Calculated properties

Cu<sub>2</sub>NiO<sub>3</sub> (Pmmn, No. 59) was studied in Boltzmann equation in r²SCAN+U (remark: without scattering by spins), where its lattice thermal conductivity anisotropy κ<sub>max</sub>/κ<sub>min</sub> at room temperature (r2SCAN+U, BTE) equals 1.64, its lowest directional κ<sub>L</sub> at room temperature (r2SCAN+U, phonon BTE) equals 14.59 W m⁻¹ K⁻¹ and its r2SCAN+U direction-averaged lattice thermal conductivity κ<sub>L</sub> at room temperature equals 19.4 W m⁻¹ K⁻¹. SrMgFe(PO<sub>4</sub>)<sub>2</sub> (P-1, No. 2) was studied in Boltzmann equation in r²SCAN+U (remark: without scattering by spins), where its lattice thermal conductivity anisotropy κ<sub>max</sub>/κ<sub>min</sub> at room temperature (r2SCAN+U, BTE) equals 1.52, its smallest principal value of the r2SCAN+U lattice thermal conductivity tensor at room temperature equals 1.03 W m⁻¹ K⁻¹ and its directionally averaged κ<sub>L</sub> at room temperature (BTE, r2SCAN+U) equals 1.32 W m⁻¹ K⁻¹. Within Boltzmann equation in r²SCAN+U, SrMgCr(PO<sub>4</sub>)<sub>2</sub> (P-1, No. 2) (remark: without scattering by spins) is found to have a lattice thermal conductivity anisotropy κ<sub>max</sub>/κ<sub>min</sub> at room temperature (r2SCAN+U, BTE) of 1.66, a lowest directional κ<sub>L</sub> at room temperature (r2SCAN+U, phonon BTE) of 1.43 W m⁻¹ K⁻¹ and a r2SCAN+U direction-averaged lattice thermal conductivity κ<sub>L</sub> at room temperature of 1.90 W m⁻¹ K⁻¹. Within Boltzmann equation in r²SCAN+U, CuMnO2 (C2/m) (remark: without scattering by spins) is found to have a lattice thermal conductivity anisotropy κ<sub>max</sub>/κ<sub>min</sub> at room temperature (r2SCAN+U, BTE) of 3.00, a lowest directional κ<sub>L</sub> at room temperature (r2SCAN+U, phonon BTE) of 10.39 W m⁻¹ K⁻¹, a directionally averaged κ<sub>L</sub> at room temperature (BTE, r2SCAN+U) of 23.69 W m⁻¹ K⁻¹ and a r2SCAN+U direction-averaged lattice thermal conductivity κ<sub>L</sub> for 50 nm grains at room temperature of 10.2 W m⁻¹ K⁻¹. Bi<sub>2</sub>NiTcO<sub>6</sub> (C2/c, No. 15) was studied in Boltzmann equation in r²SCAN+U (remark: without scattering by spins), where its lattice thermal conductivity anisotropy κ<sub>max</sub>/κ<sub>min</sub> at room temperature (r2SCAN+U, BTE) equals 1.21, its lowest directional κ<sub>L</sub> at room temperature (r2SCAN+U, phonon BTE) equals 2.00 W m⁻¹ K⁻¹ and its r2SCAN+U direction-averaged lattice thermal conductivity κ<sub>L</sub> at room temperature equals 2.25 W m⁻¹ K⁻¹. Within Boltzmann equation in r²SCAN+U, CrVMoO<sub>7</sub> (P-1, No. 2) (remark: without scattering by spins) is found to have a lattice thermal conductivity anisotropy κ<sub>max</sub>/κ<sub>min</sub> at room temperature (r2SCAN+U, BTE) of 1.51, a lowest directional κ<sub>L</sub> at room temperature (r2SCAN+U, phonon BTE) of 2.06 W m⁻¹ K⁻¹ and a r2SCAN+U direction-averaged lattice thermal conductivity κ<sub>L</sub> at room temperature of 2.50 W m⁻¹ K⁻¹. Within Boltzmann equation in r²SCAN+U, FeTiSbO6 (P42nm) (remark: without scattering by spins) is found to have a lattice thermal conductivity anisotropy κ<sub>max</sub>/κ<sub>min</sub> at room temperature (r2SCAN+U, BTE) of 1.13, a lowest directional κ<sub>L</sub> at room temperature (r2SCAN+U, phonon BTE) of 13.52 W m⁻¹ K⁻¹ and a r2SCAN+U direction-averaged lattice thermal conductivity κ<sub>L</sub> at room temperature of 14.09 W m⁻¹ K⁻¹. Within Boltzmann equation in r²SCAN+U, MnTaO<sub>4</sub> (P-1, No. 2) (remark: without scattering by spins) is found to have a lattice thermal conductivity anisotropy κ<sub>max</sub>/κ<sub>min</sub> at room temperature (r2SCAN+U, BTE) of 2.00, a lowest directional κ<sub>L</sub> at room temperature (r2SCAN+U, phonon BTE) of 5.53 W m⁻¹ K⁻¹, a directionally averaged κ<sub>L</sub> at room temperature (BTE, r2SCAN+U) of 8.50 W m⁻¹ K⁻¹ and a r2SCAN+U direction-averaged lattice thermal conductivity κ<sub>L</sub> for 50 nm grains at room temperature of 4.6 W m⁻¹ K⁻¹. NaMn(CO<sub>3</sub>)<sub>2</sub> (P-1, No. 2) was studied in Boltzmann equation in r²SCAN+U (remark: without scattering by spins), where its lattice thermal conductivity anisotropy κ<sub>max</sub>/κ<sub>min</sub> at room temperature (r2SCAN+U, BTE) equals 3.69, its lowest directional κ<sub>L</sub> at room temperature (r2SCAN+U, phonon BTE) equals 2.29 W m⁻¹ K⁻¹, its directionally averaged κ<sub>L</sub> at room temperature (BTE, r2SCAN+U) equals 5.14 W m⁻¹ K⁻¹ and its r2SCAN+U direction-averaged lattice thermal conductivity κ<sub>L</sub> for 20 nm grains at room temperature equals 3.06 W m⁻¹ K⁻¹. monoclinic wolframite-type CuWO4 (P2/c) was studied in Boltzmann equation in r²SCAN+U (remark: without scattering by spins), where its lattice thermal conductivity anisotropy κ<sub>max</sub>/κ<sub>min</sub> at room temperature (r2SCAN+U, BTE) equals 1.85, its lowest directional κ<sub>L</sub> at room temperature (r2SCAN+U, phonon BTE) equals 5.00 W m⁻¹ K⁻¹ and its directionally averaged κ<sub>L</sub> at room temperature (BTE, r2SCAN+U) equals 6.93 W m⁻¹ K⁻¹. In experiments on CuFeO2 (R-3m), the thermal conductivity is 8.6 W/(m K) (301 K). delafossite cuprous ferrite was studied in Boltzmann equation in r²SCAN+U (remark: without scattering by spins), where its lattice thermal conductivity anisotropy κ<sub>max</sub>/κ<sub>min</sub> at room temperature (r2SCAN+U, BTE) equals 2.01, its lowest directional κ<sub>L</sub> at room temperature (r2SCAN+U, phonon BTE) equals 16.91 W m⁻¹ K⁻¹ and its r2SCAN+U direction-averaged lattice thermal conductivity κ<sub>L</sub> at room temperature equals 22.59 W m⁻¹ K⁻¹. Within Boltzmann equation in r²SCAN+U, CrVO4 (C2/m) (remark: without scattering by spins) is found to have a lattice thermal conductivity anisotropy κ<sub>max</sub>/κ<sub>min</sub> at room temperature (r2SCAN+U, BTE) of 2.38, a lowest directional κ<sub>L</sub> at room temperature (r2SCAN+U, phonon BTE) of 5.96 W m⁻¹ K⁻¹ and a r2SCAN+U direction-averaged lattice thermal conductivity κ<sub>L</sub> at room temperature of 9.37 W m⁻¹ K⁻¹. gamma-copper pyrovanadate was studied in Boltzmann equation in r²SCAN+U (remark: without scattering by spins), where its lattice thermal conductivity anisotropy κ<sub>max</sub>/κ<sub>min</sub> at room temperature (r2SCAN+U, BTE) equals 1.68, its lowest directional κ<sub>L</sub> at room temperature (r2SCAN+U, phonon BTE) equals 2.19 W m⁻¹ K⁻¹, its directionally averaged κ<sub>L</sub> at room temperature (BTE, r2SCAN+U) equals 2.74 W m⁻¹ K⁻¹ and its r2SCAN+U direction-averaged lattice thermal conductivity κ<sub>L</sub> for 50 nm grains at room temperature equals 2.0 W m⁻¹ K⁻¹. distorted infinite-layer CaFeO<sub>2</sub> was studied in Boltzmann equation in r²SCAN+U (remark: without scattering by spins), where its lattice thermal conductivity anisotropy κ<sub>max</sub>/κ<sub>min</sub> at room temperature (r2SCAN+U, BTE) equals 1.61, its lowest directional κ<sub>L</sub> at room temperature (r2SCAN+U, phonon BTE) equals 6.17 W m⁻¹ K⁻¹ and its r2SCAN+U direction-averaged lattice thermal conductivity κ<sub>L</sub> at room temperature equals 8.68 W m⁻¹ K⁻¹. Within Boltzmann equation in r²SCAN+U, VB2O4 (C2/c) (remark: without scattering by spins) is found to have a lattice thermal conductivity anisotropy κ<sub>max</sub>/κ<sub>min</sub> at room temperature (r2SCAN+U, BTE) of 1.46, a lowest directional κ<sub>L</sub> at room temperature (r2SCAN+U, phonon BTE) of 35.11 W m⁻¹ K⁻¹ and a r2SCAN+U direction-averaged lattice thermal conductivity κ<sub>L</sub> at room temperature of 41.99 W m⁻¹ K⁻¹. rutile iron(II) fluoride (P4<sub>2</sub>/mnm, No. 136) was studied in Boltzmann equation in r²SCAN+U (remark: without scattering by spins), where its lattice thermal conductivity anisotropy κ<sub>max</sub>/κ<sub>min</sub> at room temperature (r2SCAN+U, BTE) equals 1.40, its lowest directional κ<sub>L</sub> at room temperature (r2SCAN+U, phonon BTE) equals 8.05 W m⁻¹ K⁻¹ and its r2SCAN+U direction-averaged lattice thermal conductivity κ<sub>L</sub> at room temperature equals 9.11 W m⁻¹ K⁻¹. Within Boltzmann equation in r²SCAN+U, TiV<sub>2</sub>O<sub>4</sub> (Fd-3m, No. 227) (remark: without scattering by spins) is found to have a lattice thermal conductivity anisotropy κ<sub>max</sub>/κ<sub>min</sub> at room temperature (r2SCAN+U, BTE) of 1.00, a lowest directional κ<sub>L</sub> at room temperature (r2SCAN+U, phonon BTE) of 29.85 W m⁻¹ K⁻¹ and a directionally averaged κ<sub>L</sub> at room temperature (BTE, r2SCAN+U) of 29.85 W m⁻¹ K⁻¹. Within Boltzmann equation in r²SCAN+U, MgV<sub>2</sub>O<sub>5</sub> (Cmcm, No. 63) (remark: without scattering by spins) is found to have a lattice thermal conductivity anisotropy κ<sub>max</sub>/κ<sub>min</sub> at room temperature (r2SCAN+U, BTE) of 1.50, a lowest directional κ<sub>L</sub> at room temperature (r2SCAN+U, phonon BTE) of 4.82 W m⁻¹ K⁻¹ and a r2SCAN+U direction-averaged lattice thermal conductivity κ<sub>L</sub> at room temperature of 6.30 W m⁻¹ K⁻¹. Rb5GdMo4O16 (P2/m) was studied in Boltzmann equation in r²SCAN+U (remark: without scattering by spins), where its lattice thermal conductivity anisotropy κ<sub>max</sub>/κ<sub>min</sub> at room temperature (r2SCAN+U, BTE) equals 1.09, its lowest directional κ<sub>L</sub> at room temperature (r2SCAN+U, phonon BTE) equals 0.65 W m⁻¹ K⁻¹, its directionally averaged κ<sub>L</sub> at room temperature (BTE, r2SCAN+U) equals 0.69 W m⁻¹ K⁻¹ and its r2SCAN+U direction-averaged lattice thermal conductivity κ<sub>L</sub> for 20 nm grains at room temperature equals 0.601 W m⁻¹ K⁻¹. Within Boltzmann equation in r²SCAN+U, Ni6O7 (P-1) (remark: without scattering by spins) is found to have a lattice thermal conductivity anisotropy κ<sub>max</sub>/κ<sub>min</sub> at room temperature (r2SCAN+U, BTE) of 1.26, a lowest directional κ<sub>L</sub> at room temperature (r2SCAN+U, phonon BTE) of 8.30 W m⁻¹ K⁻¹ and a r2SCAN+U direction-averaged lattice thermal conductivity κ<sub>L</sub> at room temperature of 9.70 W m⁻¹ K⁻¹. Within Boltzmann equation in r²SCAN+U, clinopyroxene CaCoSi<sub>2</sub>O<sub>6</sub> (remark: without scattering by spins) is found to have a lattice thermal conductivity anisotropy κ<sub>max</sub>/κ<sub>min</sub> at room temperature (r2SCAN+U, BTE) of 1.78, a lowest directional κ<sub>L</sub> at room temperature (r2SCAN+U, phonon BTE) of 5.32 W m⁻¹ K⁻¹ and a r2SCAN+U direction-averaged lattice thermal conductivity κ<sub>L</sub> at room temperature of 7.00 W m⁻¹ K⁻¹. CuAu<sub>2</sub>RuO<sub>4</sub> (P2/m, No. 10) was studied in Boltzmann equation in r²SCAN+U (remark: without scattering by electrons or spins; metallic, and in good metals electrons carry most of the heat; the lattice part leaves out scattering by electrons, so may be too high), where its lattice thermal conductivity anisotropy κ<sub>max</sub>/κ<sub>min</sub> at room temperature (r2SCAN+U, BTE) equals 2.59, its lowest directional κ<sub>L</sub> at room temperature (r2SCAN+U, phonon BTE) equals 3.90 W m⁻¹ K⁻¹ and its r2SCAN+U direction-averaged lattice thermal conductivity κ<sub>L</sub> at room temperature equals 6.84 W m⁻¹ K⁻¹. Within Boltzmann equation in r²SCAN+U, ZnCrP<sub>2</sub>O<sub>7</sub> (P-1, No. 2) (remark: without scattering by spins) is found to have a lattice thermal conductivity anisotropy κ<sub>max</sub>/κ<sub>min</sub> at room temperature (r2SCAN+U, BTE) of 2.04, a lowest directional κ<sub>L</sub> at room temperature (r2SCAN+U, phonon BTE) of 1.68 W m⁻¹ K⁻¹, a directionally averaged κ<sub>L</sub> at room temperature (BTE, r2SCAN+U) of 2.76 W m⁻¹ K⁻¹ and a r2SCAN+U direction-averaged lattice thermal conductivity κ<sub>L</sub> for 50 nm grains at room temperature of 2.1 W m⁻¹ K⁻¹. Zn<sub>3</sub>CoFe<sub>8</sub>O<sub>16</sub> (P-4m2, No. 115) was studied in Boltzmann equation in r²SCAN+U (remark: without scattering by spins), where its lattice thermal conductivity anisotropy κ<sub>max</sub>/κ<sub>min</sub> at room temperature (r2SCAN+U, BTE) equals 1.00, its lowest directional κ<sub>L</sub> at room temperature (r2SCAN+U, phonon BTE) equals 19.70 W m⁻¹ K⁻¹ and its directionally averaged κ<sub>L</sub> at room temperature (BTE, r2SCAN+U) equals 19.75 W m⁻¹ K⁻¹. BiNi<sub>2</sub>BP<sub>2</sub>O<sub>10</sub> (P2<sub>1</sub>/m, No. 11) was studied in Boltzmann equation in r²SCAN+U (remark: without scattering by spins), where its lattice thermal conductivity anisotropy κ<sub>max</sub>/κ<sub>min</sub> at room temperature (r2SCAN+U, BTE) equals 1.54, its lowest directional κ<sub>L</sub> at room temperature (r2SCAN+U, phonon BTE) equals 2.38 W m⁻¹ K⁻¹, its directionally averaged κ<sub>L</sub> at room temperature (BTE, r2SCAN+U) equals 3.14 W m⁻¹ K⁻¹ and its r2SCAN+U direction-averaged lattice thermal conductivity κ<sub>L</sub> for 20 nm grains at room temperature equals 1.54 W m⁻¹ K⁻¹. GaMoO<sub>3</sub> (C2/c, No. 15) was studied in Boltzmann equation in r²SCAN+U (remark: without scattering by spins), where its lattice thermal conductivity anisotropy κ<sub>max</sub>/κ<sub>min</sub> at room temperature (r2SCAN+U, BTE) equals 1.48, its lowest directional κ<sub>L</sub> at room temperature (r2SCAN+U, phonon BTE) equals 11.83 W m⁻¹ K⁻¹ and its r2SCAN+U direction-averaged lattice thermal conductivity κ<sub>L</sub> at room temperature equals 14.49 W m⁻¹ K⁻¹. NiAs2O6 (P-31m) was studied in Boltzmann equation in r²SCAN+U (remark: without scattering by spins), where its lattice thermal conductivity anisotropy κ<sub>max</sub>/κ<sub>min</sub> at room temperature (r2SCAN+U, BTE) equals 1.73, its lowest directional κ<sub>L</sub> at room temperature (r2SCAN+U, phonon BTE) equals 15.09 W m⁻¹ K⁻¹, its directionally averaged κ<sub>L</sub> at room temperature (BTE, r2SCAN+U) equals 22.41 W m⁻¹ K⁻¹ and its r2SCAN+U direction-averaged lattice thermal conductivity κ<sub>L</sub> for 20 nm grains at room temperature equals 7.11 W m⁻¹ K⁻¹. Within Boltzmann equation in r²SCAN+U, juangodoyite Na2Cu(CO3)2 (P21/c) (remark: without scattering by spins) is found to have a lattice thermal conductivity anisotropy κ<sub>max</sub>/κ<sub>min</sub> at room temperature (r2SCAN+U, BTE) of 1.51, a lowest directional κ<sub>L</sub> at room temperature (r2SCAN+U, phonon BTE) of 1.20 W m⁻¹ K⁻¹, a directionally averaged κ<sub>L</sub> at room temperature (BTE, r2SCAN+U) of 1.54 W m⁻¹ K⁻¹ and a r2SCAN+U direction-averaged lattice thermal conductivity κ<sub>L</sub> for 50 nm grains at room temperature of 1.2 W m⁻¹ K⁻¹. La<sub>4</sub>Cu<sub>3</sub>MoO<sub>12</sub> (P2<sub>1</sub>/m, No. 11) was studied in Boltzmann equation in r²SCAN+U (remark: without scattering by spins), where its lattice thermal conductivity anisotropy κ<sub>max</sub>/κ<sub>min</sub> at room temperature (r2SCAN+U, BTE) equals 1.54, its lowest directional κ<sub>L</sub> at room temperature (r2SCAN+U, phonon BTE) equals 1.46 W m⁻¹ K⁻¹ and its r2SCAN+U direction-averaged lattice thermal conductivity κ<sub>L</sub> at room temperature equals 1.79 W m⁻¹ K⁻¹. MnWO₄ (P2/c) was studied in Boltzmann equation in r²SCAN+U (remark: without scattering by spins), where its lattice thermal conductivity anisotropy κ<sub>max</sub>/κ<sub>min</sub> at room temperature (r2SCAN+U, BTE) equals 2.13, its lowest directional κ<sub>L</sub> at room temperature (r2SCAN+U, phonon BTE) equals 3.61 W m⁻¹ K⁻¹ and its r2SCAN+U direction-averaged lattice thermal conductivity κ<sub>L</sub> at room temperature equals 5.44 W m⁻¹ K⁻¹. Within Boltzmann equation in r²SCAN+U, Na4CuO3 (Cc) (remark: without scattering by spins) is found to have a lattice thermal conductivity anisotropy κ<sub>max</sub>/κ<sub>min</sub> at room temperature (r2SCAN+U, BTE) of 1.22, a lowest directional κ<sub>L</sub> at room temperature (r2SCAN+U, phonon BTE) of 1.03 W m⁻¹ K⁻¹ and a r2SCAN+U direction-averaged lattice thermal conductivity κ<sub>L</sub> at room temperature of 1.14 W m⁻¹ K⁻¹. Within Boltzmann equation in r²SCAN+U, Gd<sub>2</sub>TiO<sub>5</sub> (Pnma, No. 62) (remark: without scattering by spins) is found to have a lattice thermal conductivity anisotropy κ<sub>max</sub>/κ<sub>min</sub> at room temperature (r2SCAN+U, BTE) of 1.80, a lowest directional κ<sub>L</sub> at room temperature (r2SCAN+U, phonon BTE) of 5.27 W m⁻¹ K⁻¹ and a r2SCAN+U direction-averaged lattice thermal conductivity κ<sub>L</sub> at room temperature of 6.78 W m⁻¹ K⁻¹.